With r2SCAN, we obtain for cubic Rh₃In₃Sn₄ (Im3̄m, cubic) a density of 9.00 g/cc, a ΔE vs. competing phases of -51 meV/atom, a cohesive energy (E_coh) of 4.11 eV per atom and a Fermi-level density of states of 0.26 per eV per atom.
With r2SCAN, we obtain for hexagonal LuCu₂InO₄ (P6̄m2, hexagonal) a calculated minimum vertical gap between the valence and conduction bands of 1.16 eV.
Calculations on cubic RbH (Pm3̄m, cubic) with HSE06 yield a calculated Eg of 3.32 eV. Experiment gives RbH (Fm-3m) an optical gap of 4.91 eV (at an unstated temperature, by optical transmission).
Calculations on WS₂ with 10^17.1 tantalum dopant atoms per cubic centimetre, synthesized at 600 °C with the anion share set to 0.3 with r2SCAN (remark: in holes, at the solubility limit) yield a doping limit in cm⁻³ (log10) of 20.43.
Calculations on the −2 charge state of defect configuration 398179 in 4H-SiC (4 C added, 1 Si removed) with PBEsol yield an E − E_start of -8.86 eV.
Calculations on AlSb on GaInPSb at +0% strain, cation first with PBEsol yield an absolute strain in the barrier layer of 2.78 %.
Calculations on orthorhombic YHfRh₂ (Cmcm, orthorhombic) with r2SCAN+rVV10 yield a volume per atom of 18.9 A^3/atom.
With r2SCAN, we obtain for +0.8%-strained cubic SiC(111) with its carbon face fully functionalized by equal numbers of CCH groups, CN groups and H atoms an electron affinity (E_vac − EC) of 5.58 eV.
With PBEsol, we obtain for BN: monolayer hexagonal BN with 3 Si added, structure c1fe82 an E − E_start of -0.86 eV.
With r2SCAN, we obtain for orthorhombic YRhGe (Pnma, orthorhombic) a volume per atom of 18.7 A^3/atom.
With r2SCAN, we obtain for alpha-Ca₂P₂O₇ a net magnetic moment μ of 0.00 μB/atom.
With HSE06+D3, we obtain for monoclinic Cu₂ZnGeO₄ (Pc, monoclinic) an E_form of -1.10 eV per atom.